## ordered AlP0.4As0.6 (Imm2), (100) slab, 7.9 Å film
PBE+D4 results
remark: doubtful: it includes the strain energy of another functional's geometry
γ_surf: 1.0 J/m2

## lutetium diboride (LuB2), thin (11-20)-oriented layer, about 10 Å thick, with Zr for the outermost Lu
LDA results
density of states N(E) averaged over approximately E_F ± 0.2 eV: 0.438 states/eV per atom

## β-tin
optB86b-vdW results
density of states N(E) averaged over approximately E_F ± 0.2 eV: 0.466 states/eV per atom
Fermi-surface average of v_F: 12.89 10⁵ m/s

## AuSbS2 (P4mm), sheet, 3 layers
RPBE+D3 results
density of states N(E) averaged over approximately E_F ± 0.2 eV: 0.220 states/eV per atom

## Ti3TaNbRu5 (Pm)
BLYP results
volume: 16 Å3/atom

## silicon-I, (110) slab, 7.7 Å film, hydrogen-capped
HSE06 results
CBM depth below vacuum: 3.3 eV

## Ti2AlAs (Imm2), (100) slab, 6.9 Å film
PBE results
γ_surf: 1.4 J/m2

## ordered In0.8Ga0.2Sb (Cm), substitutional Pb impurity at the In site (site 3 of 4), 1 in 12
r2SCAN results
remark: doubtful
density of states N(E) averaged over approximately E_F ± 0.4 eV: 0.109 states/eV per atom

## LiCo2S2O2 (Cm)
LAK results
density of states N(E) averaged over approximately E_F ± 0.4 eV: 0.496 states/eV per atom

## SnGeSi (P3m1), neutral Ge vacancy (next to 4 Sn), 24-atom cell
r2SCAN results
density of states N(E) averaged over approximately E_F ± 0.4 eV: 0.241 states/eV per atom

## GeSiO4 (P21), (001) surface, 7.0 Å film
HSE06@PBE results
theoretical minimum vertical band gap: 4.859 eV

## ZnSnO3 (C2/m), (100) surface, 12.6 Å film
PBE results
CBM depth below vacuum: 5.5 eV

## LiPbOI (C2/m), (010) slab, 10.1 Å film
PBE results
CBM depth below vacuum: 3.1 eV

## PbPSe3 (P21/c)
PBEsol results
unit-cell edge length a: 6.944 Å
lattice constant b: 7.615 Å
length of lattice vector c: 11.67 Å
measured: a = 6.91, b = 7.66, c = 11.819 Å (on the paper's own axes)

## Ga2BSbAs2 (P3m1)
PET-OMAD-S+D3(BJ) (machine-learned potential) results
volume: 20 Å3/atom

## delafossite LaCuO2, neutral La vacancy, 32-atom cell
PBEsol results
total spin magnetic moment of the cell: 2.999 μB
maximum atom-resolved spin moment: 0.202 μB

## lead(II) sulfite (PbSO3) (Pnma)
SevenNet-l3i5 (machine-learned potential) results
volume: 16 Å3/atom
measured: PbSO3 (P21/m): volume 14.77 Å³/atom (diffraction)

## HfCoNiSi2 (P4/nmm), (100) surface, 7.4 Å film
r2SCAN results
γ_surf: 2.6 J/m2

## Ge5SiN8 (I-4), neutral Ge vacancy (site 1 of 2), 28-atom cell, from the pure elements
TPSS results
remark: doubtful: it includes the strain energy of another functional's geometry
formation energy: 7.5 eV

## BiSbTe3 (P2/m), ultrathin sheet, 2 layers
HSE06 results
theoretical energy band gap: 0.7 eV

## lithium tetraselenophosphate (Li3PSe4) (I-42m)
RPBE+D3 results
m_e*: 1.13 m0

## TiRuIr2O8 (Cmm2), neutral interstitial N, 24-atom cell, from the pure elements
PET-OMAD-S (machine-learned potential) results
formation energy: 3.7 eV

## ordered Mg0.5Hg0.5I2 (P21/m)
PBE+D3(BJ) results
volume: 40 Å3/atom

## CrVS4 (P-6m2), neutral S vacancy (next to 3 V), 24-atom cell, from the pure elements
PBE+D3(BJ) results
formation energy: 2.0 eV